At the the study of a defect (r2SCAN, against HSE06's band edges) level, a N dopant on an O site in beryllium aluminium oxide (BeAl2O4) (Imma) shows a ΔHf of the defect at EF = E_VBM + Eg/2 in its most favorable growth limit of 1.92 eV.
At the r²SCAN level, Ta7N9 (Immm) shows a volume of 11.4 Å³ per atom.
At the r²SCAN level, TiIr (P4/mmm) shows a volume of 14.9 Å³ per atom. In the lab, TiIr (P4/mmm) shows a volume of 14.74 Å³/atom (diffraction).
According to r2SCAN+rVV10, Li2GeSe2S (Cmc21) has a calculated electronic band gap of 2.17 eV.